In<sub>3</sub>Cu<sub>5</sub>O<sub>4</sub> (indium copper oxide) [#12]; PBEsol; density of states within about 0.4 eV of the Fermi level: 0.208 states/eV per atom
intermetallic RuCoNi [#156], (0001) in-plane biaxial strain of +3%, no out-of-plane cell relaxation; PBE; magnetic moment: 0.65 μB per atom
Hf<sub>2</sub>ZrCN<sub>2</sub> [#44], (001) in-plane biaxial strain of +2%; PET-OMAD-S (machine-learned potential); energy relative to the unstrained cell: 14.02 meV/atom; mean in-plane stress, positive in tension: 9.330 GPa
ordered In<sub>0.875</sub>Al<sub>0.125</sub>N [#8]; PBEsol; volume: 14.8 Å³ per atom
intermetallic CoAu [#166]; AM05; magnetic moment: 0.88 μB per atom
CaTiO3 [Amm2]; GW (G₀W₀@PBE); theoretical smallest direct gap: 4.532 eV; vs observed: CaTiO3 (orthorhombic perovskite, Pnma): smallest direct gap 3.5 eV (Gamma-Gamma, approximate)
AlGaB2N4 [Amm2]; MACE-MPA-0 (machine-learned potential); formation energy: -0.79 eV per atom
intermetallic Nb<sub>3</sub>Mo<sub>3</sub>Co<sub>7</sub> [#160]; r2SCAN; density of states within about 0.4 eV of the Fermi level: 1.132 states/eV per atom
intermetallic SnGa<sub>7</sub> [#146]; PBE (remark: without LO-TO splitting); highest zone-center phonon: 158 cm⁻¹
Li2MnN2 [P-3m1], +0.75% uniaxial strain along [1-100]; r2SCAN (remark: without LO-TO splitting); highest zone-center phonon: 684 cm⁻¹
Mo<sub>4</sub>AlS<sub>8</sub> (molybdenum aluminum sulfide) [#216]; r2SCAN; magnetic moment: 0.08 μB per atom
yttrium niobate [#4], (001) in-plane biaxial strain of -3%, no out-of-plane cell relaxation; HSE06@PBE; theoretical smallest direct gap: 4.754 eV; vs observed: unstrained YNbO4 (monoclinic fergusonite, C2/c): band gap 4.55 eV (powder, UV-vis diffuse reflectance)
SnBi<sub>2</sub>Te<sub>4</sub> (tin bismuth telluride), ultrathin sheet; WC; electron affinity: 4.39 eV
chalcopyrite beryllium silicon nitride, [001] axis strained uniaxially by -0.8%; PBEsol (remark: without LO-TO splitting); highest zone-center phonon: 886 cm⁻¹
HfGeSi<sub>4</sub>N<sub>8</sub> [#82], (001) in-plane biaxial strain of -4.5%, no out-of-plane cell relaxation; PET-MAD-S 1.6 (machine-learned potential); energy relative to the unstrained cell: 78.88 meV/atom; mean in-plane stress, positive in tension: -28.47 GPa
Zn2SSe [P-4m2], +0.75% biaxial strain in the (001) plane; r2SCAN; volume: 21.2 Å³ per atom
intermetallic Li<sub>2</sub>Ni<sub>3</sub>Ga [#166], (10-10) in-plane biaxial strain of +2%; PET-OMat-S (machine-learned potential); energy relative to the unstrained cell: 5.766 meV/atom; mean in-plane stress, positive in tension: 3.447 GPa
ordered Zr<sub>0.5</sub>Ti<sub>0.5</sub>O<sub>2</sub> [#13], (010) in-plane biaxial strain of +2%; PBEsol; lattice constant a: 5.586 Å; lattice constant b: 5.362 Å; lattice constant c: 5.876 Å; density: 4.333 g/cm³; mean distance to the nearest neighbour: 1.951 Å; shortest distance from Zr to its first shell of neighbours: 2.054 Å; vs observed: unstrained Zr0.5Ti0.5O2 (orthorhombic, Pbcn): density 5.15 g/cm³ (theoretical density from unit cell)
ordered Mg<sub>0.5</sub>Cd<sub>0.5</sub>In<sub>2</sub>S<sub>4</sub> [#216], in the MgCdIn<sub>4</sub>Se<sub>8</sub> lattice; r2SCAN; mean distance to the nearest neighbour: 2.689 Å; mean distance from the S site to its 4 nearest neighbours: 2.718 Å
GeSi5N8 [I-4]; GFN1-xTB (tight binding); theoretical band gap: 3.73 eV
nickel thiophosphate [#12], [100] axis strained uniaxially by +2%; PBE+D3(BJ) (remark: not the ground state); volume: 17.9 Å³ per atom
anatase titania; GLLB-SC; hole mass (harmonic mean over directions): 1.760 m_e; vs observed: hole mass 0.8 m_e (anatase, 298 K)
CdP4 [P21/c], +0.75% uniaxial strain along [001]; PBE (remark: doubtful: it includes the strain energy of another functional's geometry); energy relative to the unstrained cell: -0.919 meV/atom
tetragonal barium peroxide [#139]; PBEsol; lowest optical phonon at the zone centre (negative if imaginary): 162.8 cm⁻¹; mean electronic relative permittivity: 3.670; long-wavelength refractive index (mean over directions): 1.916; vs observed: refractive index 1.775 (at 589 nm, middle principal value)
ordered Na<sub>0.5</sub>Li<sub>2.5</sub>Bi [#156]; AM05; hole mass (harmonic mean over directions): 0.178 m_e
TaMoC2 [P4/mmm], -2% uniaxial strain along [110]; AM05; density of states within about 0.2 eV of the Fermi level: 0.445 states/eV per atom; energy relative to the unstrained cell: 10.09 meV/atom; uniaxial stress, positive in tension: -15.94 GPa
aluminum oxide [#160], [0001] axis strained uniaxially by +1.6%; PBE+D3 (remark: doubtful); theoretical band gap: 4.08 eV; vs observed: unstrained Al2O3 (sapphire, R-3c): band gap 9.0 eV (300 K)
ordered PbS<sub>0.75</sub>Se<sub>0.25</sub> [#166], [0001] axis strained uniaxially by -1.6%; PET-MAD-S 1.6 (machine-learned potential) (remark: without LO-TO splitting); highest zone-center phonon: 236 cm⁻¹
ScGaO<sub>3</sub> (scandium gallium oxide) [#8], (010) in-plane biaxial strain of -2.4%; PBE (remark: doubtful); hole mass (harmonic mean over directions): 2.262 m_e
potassium niobium oxide [#38]; PBE; lowest optical phonon at the zone centre (negative if imaginary): 36.36 cm⁻¹; mean electronic relative permittivity: 5.137; vs observed: electronic permittivity 4.5 (single crystal, at 1060 nm, square of refractive index at 1.06 um)
Si5CGe4 [R3m]; PBEsol; lattice constant a: 3.765 Å; lattice constant c: 46.38 Å; density: 3.876 g/cm³; mean distance to the nearest neighbour: 2.243 Å; shortest distance from Ge to its first shell of neighbours: 2.339 Å; longest distance from Ge to its first shell of neighbours: 2.388 Å
Si<sub>6</sub>GeSn<sub>5</sub> [#156]; GFN1-xTB (tight binding); bulk modulus: 62 GPa